Computed values

[WC] InAl₄As₂Sb₃ in Cm, #8: calculated energy gap = 0.0 eV
[PBEsol] Zr₂RuSi₂ in Immm, #71: calculated energy gap = 0.0 eV
[r2SCAN] FeCo₂Pt₅Ni₂ (110) surface in P2/m, #10, 9.2 Å thick film: calculated energy gap = 0.0 eV
[rev-vdW-DF2] AgC4N3 in Ima2: calculated energy gap = 3.4 eV
[vdW-DF-cx] InBi2Te4 in R-3m, sheet, 1 layer: calculated energy gap = 0.0 eV
[HSE06] Ca₂Li₈AsP₃ in Pm, #6: calculated energy gap = 1.7 eV
[evGW0@r²SCAN] In₃GaAl₂As₅P in Cm, #8: calculated energy gap = 1.6 eV
[HSE06] CaIn2O4 in Cmcm: calculated energy gap = 3.2 eV [experimental value: CaIn2O4 (orthorhombic, Pnma): band gap = 3.88 eV (powder, diffuse reflectance)]
[HSE06] RbLiZnS₂ in I4̄m2, #119: calculated energy gap = 3.7 eV
[HSE06] Rb₂CuAuCl₆ (100) surface in I4/mmm, #139, 14.0 Å thick film: calculated energy gap = 1.6 eV
[HSE06] LaSeCl (100) surface in Pnma, #62, 18.8 Å thick film: calculated energy gap = 2.0 eV
[MN12-SX] monoclinic Cu₂GeS₃: calculated energy gap = 1.2 eV [experimental value: band gap = 1.59 eV (exciton photoluminescence)]